Zn2HfO4 (space group Cmmm) by HSE06 hybrid DFT -> volume 12 Å³ per atom
AgPt2Cu (space group No. 47) by EAM (force field) -> volume 14 Å³ per atom
InGaAl2O6 (space group No. 160) by r2SCAN meta-GGA -> volume 10 Å³ per atom
ZrPt2Ga (space group No. 194) by HSEsol -> volume 17 Å³ per atom
PbGe2Si2 (space group No. 160) by GGA-PBEsol -> volume 25 Å³ per atom
SrAgIn2Ge (space group No. 107) by HSE06 hybrid DFT -> volume 25 Å³ per atom
AlTe (space group No. 166) by r2SCAN+D3(BJ) -> volume 31 Å³ per atom
AlGa3Se6 (space group Cm) by r2SCAN meta-GGA -> volume 28 Å³ per atom
La2Rh4NiPtB2 (space group No. 139) by HSE06 hybrid DFT -> volume 15 Å³ per atom
CrAu8 (space group No. 139) by GGA-PBEsol -> volume 17 Å³ per atom
PbSnSSe (space group No. 160), under an applied pressure of 0.5 GPa by GGA-PBEsol -> volume 26 Å³ per atom
Cs2Ca2AsSb (space group No. 99) by PET-OMAD-S (machine-learned potential) -> volume 39 Å³ per atom
ordered MoGe0.5Si1.5 (space group No. 99) by DFT-LDA -> volume 14 Å³ per atom
Ca3Zn2Ga (space group No. 123), (100) in-plane biaxial strain of -1% by PET-OMAD-S (machine-learned potential) -> volume 23 Å³ per atom
Ta2RuAl (space group No. 71) by MS0 -> volume 16 Å³ per atom
FeGaPb (space group No. 216) by r2SCAN meta-GGA (remark: not the ground state) -> volume 20 Å³ per atom
CdScAsSe (space group R3m) by DFT-LDA -> volume 27 Å³ per atom
LaAgSeS (space group No. 156) by HSE06 hybrid DFT -> volume 27 Å³ per atom
Sr2AlTaO6 (space group No. 123) by SevenNet-0 (machine-learned potential) -> volume 12 Å³ per atom
ZnAg (space group P-3m1) by optPBE-vdW -> volume 17 Å³ per atom; vs experimental value: ZnAg (Pm-3m): volume 15.72 Å³/atom (diffraction)
TeO2 (space group No. 15) by r2SCAN+D3(BJ) -> volume 15 Å³ per atom; vs experimental value: TeO2 (P41212): volume 14.70 Å³/atom (diffraction)
Ni5In (space group No. 65) by HSE06 hybrid DFT (remark: doubtful: it relaxed to a cell whose proportions differ from the given one's by over 8%) -> volume 13 Å³ per atom
V4Si3Ge (space group R3) by r2SCAN meta-GGA -> volume 13 Å³ per atom
ZrPtGa2 (space group No. 63) by GGA-PBEsol -> volume 17 Å³ per atom
TiN, (111) in-plane biaxial strain of -2.4% by r2SCAN-L -> volume 9 Å³ per atom; vs experimental value: unstrained TiN (Fm-3m): volume 9.49 Å³/atom (diffraction)
InAl4PAs4 (space group No. 160), +1.5% uniaxial deformation along [0001] by SevenNet-l3i5 (machine-learned potential) -> volume 24 Å³ per atom
Zn2BiS (space group No. 166) by AM05 -> volume 20 Å³ per atom
In2Ga2N3Sb (space group No. 160), under an applied pressure of 8 GPa by HSE12 -> volume 16 Å³ per atom
HfSc3Ta4Ga4 (space group No. 107) by GGA-PBEsol -> volume 19 Å³ per atom
Mg2Pt4Ag2B (space group No. 139) by vdW-DF2 -> volume 17 Å³ per atom
LaIrGa5 (space group No. 123) by r2SCAN meta-GGA -> volume 19 Å³ per atom
Na2LiGaI4 (space group I4/mmm) by DFT-LDA -> volume 30 Å³ per atom